Computed values

Task: estimate the r2SCAN meta-GGA result for Fe6InGaSn2 in R3m.
Answer: largest atomic magnetic moment 2.64 Bohr magnetons, μ0M 1.06 T, magnitude of the spin polarisation of the Fermi-level density of states 15 % and energy of the lowest non-ferromagnetic order relative to the ferromagnetic state 13 meV per magnetic atom

Q: What does r2SCAN+U give for FeVMoO7 in Cc?
A: The largest atomic magnetic moment is 3.98 Bohr magnetons, the μ0M is 0.00 T and the energy of the lowest non-ferromagnetic order relative to the ferromagnetic state is -3 meV per magnetic atom.
When FeVMoO7 (P-1) is measured, the ordered moment is 4 μB (for Fe, at 4 K, by neutron diffraction).

Task: estimate the r2SCAN meta-GGA result for Rb2MnS2 in Ibam.
Answer: largest atomic magnetic moment 4.09 Bohr magnetons, μ0M 0.00 T and energy of the lowest non-ferromagnetic order relative to the ferromagnetic state -174 meV per magnetic atom

Q: What does r2SCAN+U give for CoMn2F6 in P-1?
A: The largest atomic magnetic moment is 4.24 Bohr magnetons, the μ0M is 0.72 T and the energy of the lowest non-ferromagnetic order relative to the ferromagnetic state is -18.2 meV per magnetic atom.

Q: What does r2SCAN+rVV10 give for RbGdS2 in R-3m?
A: The largest atomic magnetic moment is 6.97 Bohr magnetons, the μ0M is 0.00 T and the energy of the lowest non-ferromagnetic order relative to the ferromagnetic state is -2 meV per magnetic atom.

Q: What does r2SCAN meta-GGA give for Li2IrO4 in P2/c?
A: The largest atomic magnetic moment is 0.98 Bohr magnetons and the μ0M is 0.44 T.

Q: What does r2SCAN meta-GGA give for Rb2Sr2Ir2O9 in P-3m1?
A: The largest atomic magnetic moment is 0.95 Bohr magnetons, the μ0M is 0.00 T and the energy of the lowest non-ferromagnetic order relative to the ferromagnetic state is -144 meV per magnetic atom.

Task: estimate the r2SCAN+rVV10 result for RuCl2F2 in Cmmm.
Answer: largest atomic magnetic moment 1.08 Bohr magnetons, μ0M 0.00 T and energy of the lowest non-ferromagnetic order relative to the ferromagnetic state -27 meV per magnetic atom

Task: estimate the r2SCAN meta-GGA result for MnPbAs in P4/nmm.
Answer: largest atomic magnetic moment 3.88 Bohr magnetons, μ0M 0.00 T, magnitude of the spin polarisation of the Fermi-level density of states 0.0 % and energy of the lowest non-ferromagnetic order relative to the ferromagnetic state -132.1 meV per magnetic atom

Task: estimate the r2SCAN+U result for La2VMoO6 in P21/c.
Answer: largest atomic magnetic moment 1.62 Bohr magnetons, μ0M 0.00 T and energy of the lowest non-ferromagnetic order relative to the ferromagnetic state -61 meV per magnetic atom

Q: What does r2SCAN meta-GGA give for CeNb3O9 in I4mm?
A: The largest atomic magnetic moment is 0.90 Bohr magnetons, the μ0M is 0.00 T and the energy of the lowest non-ferromagnetic order relative to the ferromagnetic state is -4 meV per magnetic atom.

Task: estimate the HSE06 hybrid DFT result for Mg4Ni2GeO8 in I4/mmm.
Answer: largest atomic magnetic moment 1.68 Bohr magnetons, μ0M 0.00 T and energy of the lowest non-ferromagnetic order relative to the ferromagnetic state -113 meV per magnetic atom